Simulation summary

r2SCAN meta-GGA run on Ni2TaSi in P63/mmc finished: atomic volume = 12.4 Å3/atom
r2SCAN+U run on Ni2VO4 in I41/amd finished: atomic volume = 10.2 Å3/atom
r2SCAN meta-GGA run on Mo3Si (trimolybdenum silicide) in I4/mcm finished: atomic volume = 15.0 Å3/atom [observed: Mo3Si (Pm-3n): volume 14.64 Å³/atom (diffraction)]
r2SCAN meta-GGA run on pyrochlore cadmium pyrotantalate finished: atomic volume = 12.8 Å3/atom [observed: volume 12.71 Å³/atom (diffraction)]
r2SCAN+U+rVV10 run on Cr3Si4O12 in P-1 finished: atomic volume = 11.7 Å3/atom
r2SCAN+rVV10 run on Mn2Sc2S5 in Cm finished: atomic volume = 19.9 Å3/atom
r2SCAN+rVV10 run on Bi2ZnFe2O7 in P21 finished: atomic volume = 13.8 Å3/atom
r2SCAN meta-GGA run on Fe16Al6GeO32 in P1 finished: atomic volume = 10.3 Å3/atom
r2SCAN meta-GGA run on BaMn3S4 in Pa-3 finished: atomic volume = 24.7 Å3/atom
r2SCAN meta-GGA run on Mn6Co3Sn7 in R-3m finished: atomic volume = 18.0 Å3/atom
r2SCAN meta-GGA run on LaYIrO5 in P2/m finished: atomic volume = 14.3 Å3/atom
r2SCAN meta-GGA run on Sr2MoOS3 in Pnma finished: atomic volume = 23.3 Å3/atom
r2SCAN meta-GGA run on V3B4 in Immm finished: atomic volume = 8.4 Å3/atom [observed: volume 8.52 Å³/atom (diffraction)]
HSE06+D3 run on Nb2MoO7 in C2/c finished: atomic volume = 11.5 Å3/atom
r2SCAN+U+rVV10 run on CrNbO5 in C2 finished: atomic volume = 12.3 Å3/atom
r2SCAN meta-GGA run on ErFeZn2 in Cmm2 finished: atomic volume = 17.5 Å3/atom
HSE06 hybrid DFT run on BaLaGaTcO6 in R3 finished: atomic volume = 12.4 Å3/atom
r2SCAN+rVV10 run on Ni4P5 in C2/m, spin-unpolarized finished: atomic volume = 12.7 Å3/atom
r2SCAN meta-GGA run on SrTiNb2N5 in Amm2 finished: atomic volume = 13.1 Å3/atom
r2SCAN meta-GGA run on Zr2Mo2Si in C2/m finished: atomic volume = 17.8 Å3/atom
r2SCAN+rVV10 run on P2O5 (diphosphorus pentoxide) in C2/m finished: atomic volume = 12.2 Å3/atom [observed: P2O5 (Pnma): volume 11.69 Å³/atom (diffraction)]
r2SCAN+rVV10 run on CuMg2InSe4 in I-4 finished: atomic volume = 25.1 Å3/atom
r2SCAN meta-GGA run on ZrOsTe in F-43m finished: atomic volume = 21.1 Å3/atom
r2SCAN meta-GGA run on MnCo in Pm-3m finished: atomic volume = 11.5 Å3/atom